Calculated properties

Q: What does r2SCAN+rVV10 give for the Ag_Fe defect in ε-FeSi (1 in every 32 substituted) (remark: doubtful: the moment doesn't fit the electron count, so bands are partly filled on this k-mesh)?
A: The net spin moment of the cell is 30.82 μB and the largest spin moment on one atom is 1.772 μB.

In experiments on undoped Li2HfTeO6 (R3), the band gap is 3.98 eV (powder).
Task: estimate the DSH result for the neutral V_O defect (4-fold site) in Li2HfTeO6 (space group R3) (supercell of 70 atoms).
Answer: theoretical widest gap near the Fermi level 4.941 eV and theoretical gap between filled and empty levels 4.941 eV

Q: What does r²SCAN give for the neutral V_Cr defect (next to 2 Co and 6 Cr) in Cr8Co (space group I4/mmm) (27-atom simulation cell, Co-rich chemical potentials) (remark: doubtful: the cells may be in different spin or electronic states, so their differences needn't come from the stated change)?
A: The defect formation energy is 2.8 eV.

Q: What does r2SCAN+SOC give for Zr4InC2Se (space group P-6m2)?
A: The density of states within about 0.4 eV of the Fermi level is 0.234 states/eV per atom.

Task: estimate the MS-PBEl result for Ag substituting for Zr in Al4Zr2C5 (space group R-3m) (1 in 6).
Answer: density of states within about 0.4 eV of the Fermi level 0.245 states/eV per atom

Task: estimate the r2SCAN+SOC result for a Ba3Pd7In2(100) slab (space group C2/m) (d_slab = 9.4 Å) (remark: doubtful: it includes the strain energy of another functional's geometry).
Answer: surface energy 0.9 J/m²

Task: estimate the r2SCAN+SOC result for the Pt_Pd defect (next to 6 Ag, 4 Pd and 2 Sn) in Pd3Ag2Sn (space group P2/m) (1 in every 12 substituted).
Answer: density of states within about 0.4 eV of the Fermi level 0.316 states/eV per atom

Task: estimate the r2SCAN+D3(BJ)-ATM+SOC result for Ga substituting for In in In4AlAs5 (space group I-4) (1 in 16) (remark: doubtful: it includes the strain energy of another functional's geometry).
Answer: substitution energy 0.0 eV

Task: estimate the PBEsol result for a Ta3Mo4Cr(110) slab (space group P4/mmm) (d_slab = 4.5 Å).
Answer: work function 4.6 eV

Q: What does r2SCAN+D3(BJ)-ATM give for the Tl_In defect in Ag2InBSe4 (space group I-4) (1 in every 4 substituted) (remark: doubtful: it includes the strain energy of another functional's geometry)?
A: The substitution energy is 1.1 eV.

Task: estimate the HSEsol result for a BeCd3Te4(100) slab (space group I-42m) (d_slab = 15.7 Å).
Answer: theoretical band gap 1.4 eV

Task: estimate the PBEsol result for the (100) surface of HoAgTe2 (space group P-421m) (3.5 Å film).
Answer: work function 5.0 eV

Q: What does PBEsol give for La2PbSnO6 (space group R3)?
A: The bulk modulus is 97 GPa.

Task: estimate the MACE-MPA-0 (machine-learned potential) result for a HfTiMoNi(110) slab (space group F-43m) (d_slab = 8.8 Å).
Answer: surface energy 1.9 J/m²

Task: estimate the r2SCAN+D3(BJ) result for Ca3Cu2Zn2Sb4 (space group P-3m1).
Answer: density of states within about 0.4 eV of the Fermi level 0.069 states/eV per atom

Q: What does r²SCAN give for ZrNiSi2 (space group Cmcm)?
A: The volume is 15 Å³ per atom.